Within DFT (r2SCAN), trimanganese tetraoxide (I41/amd, no. 141) (remark: the highest polar mode's) is found to have a zone-centre transverse optical phonon frequency of 590 cm^-1. inverse spinel magnesium ferrite (Imma, no. 74) was studied in DFT (r2SCAN), where its formation energy equals -2.08 eV/atom. When MgFe2O4 (magnesioferrite, cubic, Fd-3m) is measured, the formation enthalpy is -1430 kJ/mol (298 K). Within rev-vdW-DF2, GGG (gadolinium gallium garnet) is found to have a formation energy of -2.66 eV/atom. SeO2 (P42/mbc) was studied in HSE06+D3, where its computed energy band gap equals 5.19 eV. Within DFT (r2SCAN), wurtzite AlN (P63mc) (remark: the highest polar mode's) is found to have a zone-centre transverse optical phonon frequency of 677 cm^-1. In the lab, it shows a zone-centre TO phonon of 667 cm⁻¹ (wurtzite, E1, Raman scattering). stibiocolumbite (NbSbO4) was studied in DFT (r2SCAN), where its energy required to separate the solid into free neutral atoms equals 5.69 eV/atom. Li2Pd3B (P4332, no. 212) was studied in DFT (PBEsol), where its lattice constant a equals 6.730 Å. Experimentally, Li2Pd3B (P4332) has a = 6.753 Å. Within DFT (r2SCAN), lithium metagermanate (Cmc21, no. 36) is found to have a bulk modulus B_0 of 76 GPa. Within vdW-DF3-opt2, LaIn3 (Pm-3m, no. 221) is found to have a formation energy of -0.51 eV/atom. In experiments on LaIn3 (Pm-3m), the formation enthalpy is -209 kJ/mol (AuCu3 type, 298 K, calorimetry). Within r2SCANh, C15 cerium dialuminide is found to have a volume of 21.8 Å³ per atom. Experiment gives it a volume of 21.74 Å³/atom (diffraction). Within revPBE, YCu2 (Imma, no. 74) is found to have a bulk modulus B_0 of 75 GPa. russellite bismuth tungstate was studied in HSE06+D3, where its computed energy band gap equals 3.30 eV.